Calculated properties

With DFT-r2SCAN, we obtain for CrAg2Si in No. 129 (remark: the magnetic order is undecided) a net magnetic moment μ of 0.1 μB/atom.

Calculations on Lu2B4O9 in No. 2 with DFT-r2SCAN yield a net magnetic moment μ of 0.0 μB/atom.

Calculations on HfScSi in No. 46 with DFT-r2SCAN yield a net magnetic moment μ of 0.0 μB/atom.

Calculations on NiMgLa2O5 in No. 139 with r2SCAN+U yield a net magnetic moment μ of 0.0 μB/atom.

With DFT-r2SCAN, we obtain for AuV2Ge in No. 139 a net magnetic moment μ of 0.0 μB/atom.

Calculations on In3Al5As8 in C2 with DFT-HSE06 yield a net magnetic moment μ of 0.0 μB/atom.

Calculations on TiGeMoO6 in No. 113 with r2SCAN+U (remark: the magnetic order is undecided) yield a net magnetic moment μ of 0.0 μB/atom.

With r2SCAN+rVV10, we obtain for Sn2GeAs4 in No. 7 a net magnetic moment μ of 0.0 μB/atom.

With DFT-r2SCAN, we obtain for L10 NiCo in No. 123 a net magnetic moment μ of 1.3 μB/atom. Experimentally, NiCo (alloy, Fm-3m) has a saturation moment per atom of 1.235 μB (magnetic induction).

Calculations on ZnGaSe2 in Pnnm with r2SCAN+rVV10 yield a net magnetic moment μ of 0.0 μB/atom.

With DFT-r2SCAN, we obtain for Mo2YN5 in No. 14 a net magnetic moment μ of 0.0 μB/atom.

With DFT-r2SCAN, we obtain for Ru2RhO6 in No. 12 a net magnetic moment μ of 0.0 μB/atom.

Calculations on RhTi2Zr in No. 63 with DFT-PBEsol yield a net magnetic moment μ of 0.0 μB/atom.

With DFT-r2SCAN, we obtain for IrRuO3 in No. 6 a net magnetic moment μ of 0.0 μB/atom.

With r2SCAN+U, we obtain for MoInFeO6 in No. 4 a net magnetic moment μ of 0.0 μB/atom.

Calculations on BaSr2MoSe6 in I4/mcm with DFT-r2SCAN (remark: the magnetic order is undecided) yield a net magnetic moment μ of 0.0 μB/atom.

With DFT-r2SCAN, we obtain for Mn2Ni3Si3 in P21/m a net magnetic moment μ of 0.8 μB/atom.

With r2SCAN+U, we obtain for NiZnCuO3 in No. 2 a net magnetic moment μ of 0.0 μB/atom.

With r2SCAN+rVV10, we obtain for Rh3MnSb4 in No. 55 a net magnetic moment μ of 0.0 μB/atom.

With DFT-r2SCAN, we obtain for Ta3BN in No. 63 a net magnetic moment μ of 0.0 μB/atom.

Calculations on AgNaO2 in No. 12 with DFT-r2SCAN yield a net magnetic moment μ of 0.0 μB/atom.

With DFT-r2SCAN, we obtain for rhombohedral Al8Mn5 a net magnetic moment μ of 0.3 μB/atom.

Calculations on Pd2Ca2O5 in No. 11 with DFT-r2SCAN yield a net magnetic moment μ of 0.0 μB/atom.

With r2SCAN+rVV10, we obtain for ordered InAs0.2P0.8 in No. 123 a net magnetic moment μ of 0.0 μB/atom.

With DFT-r2SCAN, we obtain for GaCo4Mn2 in No. 166 a net magnetic moment μ of 1.6 μB/atom.

With r2SCAN+U+rVV10, we obtain for TiPb3O4 in No. 135 a net magnetic moment μ of 0.0 μB/atom.

With r2SCAN+U, we obtain for Sc2FeMnO6 in No. 11 a net magnetic moment μ of 0.0 μB/atom.

Calculations on PtIn4 in Im-3m with DFT-r2SCAN yield a net magnetic moment μ of 0.0 μB/atom.

With r2SCAN+rVV10, we obtain for MoCu2O6 in No. 60 a net magnetic moment μ of 0.0 μB/atom.

Calculations on YSr2F7 in No. 148 with DFT-r2SCAN yield a net magnetic moment μ of 0.0 μB/atom.

Calculations on Sc2Ag3Ge3 in Imma with DFT-r2SCAN yield a net magnetic moment μ of 0.0 μB/atom.

Calculations on Zn7Hf9 in No. 221 with DFT-r2SCAN yield a net magnetic moment μ of 0.0 μB/atom.